Simulation summary

Cu3Au-type Pt3Cd, +0.8% equibiaxial strain in (001) / LDA / density of states N(E) averaged over approximately E_F ± 0.2 eV: 0.877 states/eV per atom / avg. Fermi velocity v_F: 4.483 10⁵ m/s / elastic strain energy: 1.195 meV/atom / mean in-plane stress σ_∥ (positive = tensile): 1.363 GPa
Ir1 Sr1 Zn1 [P-6m2] / HSE06 / enthalpy of formation: -0.19 eV atom⁻¹
Ca1 N1 Ni1 P1 [P4/nmm] / MACE-MPA-0 (machine-learned potential) / enthalpy of formation: -1.02 eV atom⁻¹
spinel ZnGa2O4 [Fd-3m], under uniaxial strain of -1.5% in the [111] direction / r2SCAN+D3(BJ)-ATM (remark: without LO-TO splitting) / maximum zone-center phonon frequency (no LO-TO splitting): 722 cm^-1 [measured: unstrained ZnGa2O4 (Fd-3m): highest zone-centre phonon = 706 cm⁻¹ (powder, Raman)]
C3 Si2 Sn3 [Fmm2] / vdW-DF2 / enthalpy of formation: 0.61 eV atom⁻¹
Ba5 S2 Se4 Sr1 [C2/m] / PBEsol / v_L (polycrystal): 3.957 km s⁻¹ / transverse wave speed c_T in a polycrystalline solid: 2.256 km s⁻¹ / Debye temperature Θ_D from the average sound velocity: 232.4 K
HfV3S3Se5 [P3m1], on the lattice of HfSn3S3Se5 / rVV10 / mean NN distance: 2.578 Å / avg. NN distance at the V site (6 neighbors): 2.581 Å
F1 Lu1 Se1 [P4/nmm] / PBEsol (remark: without LO-TO splitting) / maximum zone-center phonon frequency (no LO-TO splitting): 313 cm^-1
S6 Sn1 Ti1 Zr1 [P3m1] / r²SCAN (remark: doubtful: it includes the strain energy of another functional's geometry) / enthalpy of formation: -1.27 eV atom⁻¹
In4Se3S [R3m], -0.5% uniaxial strain along [11-20] / MACE-MPA-0+D3(BJ) (machine-learned potential) (remark: without LO-TO splitting) / maximum zone-center phonon frequency (no LO-TO splitting): 268 cm^-1
Al1 Mo1 Nb2 [P4_2/mmc], in the unit cell of V2MoAl / PBEsol / mean NN distance: 2.453 Å / avg. NN distance at the Nb site (14 neighbors): 2.803 Å
Cs2 Ge1 P2 [Ibam] / MACE-MPA-0+D3(BJ) (machine-learned potential) / enthalpy of formation: -0.37 eV atom⁻¹
AuZnIn2 [P63/mmc] / HSE06 / enthalpy of formation: -0.06 eV atom⁻¹
LiMgBi [R-3m] / MS-PBEl (remark: doubtful: it includes the strain energy of another functional's geometry) / enthalpy of formation: -0.42 eV atom⁻¹
Au4 In1 Sn3 [Pmm2] / PBEsol / lowest optical phonon frequency at Γ (imaginary shown as negative): 31.88 cm^-1
C2 Si1 Zr1 [Pmn2_1] / PBEsol / incompressibility: 209 GPa
Cl4 Cs1 K1 Pd1 [Pmmm], +1.5% equibiaxial strain in (001) / PBEsol / ε(0): 5.4
Hf3 Si5 [P-62m] / HSE06 (remark: without LO-TO splitting) / maximum zone-center phonon frequency (no LO-TO splitting): 433 cm^-1
RbSrTlCl6 [P312] / PBEsol / conduction-band effective mass: 0.96 m_0
ordered Ba0.5Sr0.5FeC3 [Fm-3m] / WC / density of states N(E) averaged over approximately E_F ± 0.2 eV: 0.860 states/eV per atom / spin polarisation near the Fermi level: 32.98 % / largest on-site spin moment: 0.931 μB
AlB2-type ZrB2 [P6/mmm], shear strain of +4.5% between the [11-20] and [1-100] directions / HSE12+SOC (remark: without LO-TO splitting) / maximum zone-center phonon frequency (no LO-TO splitting): 873 cm^-1
Co1 Pt1 Si1 [F-43m] / PBEsol / incompressibility: 222 GPa
Cd3HgSTe3 [P3m1] / PET-MAD-S 1.6+D3(BJ) (machine-learned potential) (remark: without LO-TO splitting) / maximum zone-center phonon frequency (no LO-TO splitting): 266 cm^-1
Ca1 Ni1 Pb1 [P4/nmm] / PET-OMat-S (machine-learned potential) / enthalpy of formation: -0.27 eV atom⁻¹
orthorhombic Cu2GeSe3 [Imm2], (001) plane strained biaxially by +1%, remaining dimensions unchanged / PET-MAD-S 1.6 (machine-learned potential) / lowest optical phonon frequency at Γ (imaginary shown as negative): 56.69 cm^-1
Zn2STe [R3m], +2% biaxial strain in the (10-10) plane / LDA (remark: doubtful: the gap is so narrow that the bands may be crossed or inverted) / theoretical lowest direct bandgap: 0.044 eV
Ni5 Sb1 Te2 [I4/mmm] / r2SCAN+rVV10 / V/N: 16.9 A^3/atom
Cu2 Ni3 Y1 [P6/mmm], +0.75% equibiaxial strain in (0001) / r²SCAN / density of states N(E) averaged over approximately E_F ± 0.2 eV: 0.662 states/eV per atom / elastic strain energy: 1.297 meV/atom / mean in-plane stress σ_∥ (positive = tensile): 1.985 GPa
P2 Sc1 Ta1 [R-3m] / LAK / enthalpy of formation: -1.07 eV atom⁻¹
ordered Ti2CGe0.5Sn0.5 [P-6m2] / r²SCAN / enthalpy of formation: -0.88 eV atom⁻¹
Al1 Sc1 Zr2 [P4/mmm] / HSE12 / density of states N(E) averaged over approximately E_F ± 0.2 eV: 0.832 states/eV per atom / Hill-averaged shear modulus G_H: 40.67 GPa / E_Hill: 106.0 GPa / single-crystal elastic constant C11: 136.7 GPa / single-crystal elastic constant C12: 76.16 GPa / single-crystal elastic constant C13: 63.02 GPa
B1 InN / PBEsol (remark: without LO-TO splitting) / maximum zone-center phonon frequency (no LO-TO splitting): 274 cm^-1 [measured: InN (F-43m): highest zone-centre phonon = 457 cm⁻¹ (film, Raman scattering)]